{"formula": "cubic HgCr2S4 (mercury chromium sulfide)", "sg": "Fd-3m", "xc": "DFT (r2SCAN)", "formation energy [eV/atom]": -0.86}
{"formula": "Ni2TiIn", "sg": "Fm-3m", "xc": "revPBE+D3", "formation energy [eV/atom]": -0.39, "measured": "formation enthalpy -114 kJ/mol (by high-temperature direct reaction calorimetry)"}
{"formula": "B3 beryllium telluride", "xc": "optB88-vdW", "volume [Å³/atom]": 22.8}
{"formula": "monoclinic SrMgF4 (strontium magnesium fluoride)", "sg": "P2_1", "xc": "rev-vdW-DF2", "lattice constant a [Å]": 7.525, "lattice constant b [Å]": 16.983, "lattice constant c [Å]": 7.828, "cell angle β [degrees]": 104.95}
{"formula": "C15 SmRh2", "xc": "rev-vdW-DF2", "formation energy [eV/atom]": -0.71, "measured": "formation enthalpy -0.6789 eV/atom (direct synthesis calorimetry at 1273 K)"}
{"formula": "zinc-blende AlP", "sg": "F-43m", "case": "on the r2SCAN structure", "xc": "AFQMC", "cohesive energy [eV per atom]": 4.32, "measured": "cohesive energy 198 kcal/mol, or 4.29 eV per atom (zincblende)"}
{"formula": "Mn5Si3-type Zr5Si3", "sg": "P6_3/mcm", "xc": "DFT-PBE", "formation energy [eV/atom]": -0.83, "measured": "formation enthalpy -138 kcal/mol (298 K)"}
{"formula": "HgCl", "sg": "I4/mmm", "xc": "r2SCANh", "lattice constant a [Å]": 4.536, "lattice constant c [Å]": 11.021, "measured": "a = 4.478, c = 10.91 Å (calomel, 299 K, X-ray diffraction)"}
{"formula": "monoclinic KEuSiS4", "sg": "P2_1", "xc": "vdW-DF2", "lattice constant a [Å]": 6.776, "lattice constant b [Å]": 6.831, "lattice constant c [Å]": 8.638, "cell angle β [degrees]": 107.46}
{"formula": "Cr3Si-type Mo3Al", "xc": "OFR2", "formation energy [eV/atom]": -0.24}
{"formula": "Tb3Fe5O12 garnet", "xc": "rev-vdW-DF2", "isotropic shear modulus [GPa]": 69.0, "isotropic Young's modulus [GPa]": 181, "isotropic Poisson's ratio": 0.308, "elastic constant C11 [GPa]": 251, "elastic constant C12 [GPa]": 110, "elastic constant C13 [GPa]": 110}
{"formula": "sulvanite copper niobium selenide", "xc": "DFT (r2SCAN)", "lattice constant a [Å]": 5.659, "measured": "a = 5.638 Å (X-ray diffraction)"}
{"formula": "C-type yttria", "case": "on the r2SCAN structure", "xc": "B3LYP", "theoretical least direct gap [eV]": 6.11, "measured": "band gap 5.6 eV (approximate)"}
{"formula": "orthorhombic perovskite NaOsO3", "xc": "rev-vdW-DF2", "spin moment of Os [μB]": 0.70, "measured": "ordered moment 1 μB (perovskite, for Os)"}
{"formula": "blue vitriol (CuSO4·5H2O)", "xc": "B3LYP", "spin moment of Cu [μB]": 0.80}
{"formula": "rhombohedral praseodymium aluminate", "xc": "HSEsol", "volume [Å³/atom]": 10.5, "measured": "volume 10.78 Å³/atom (diffraction)"}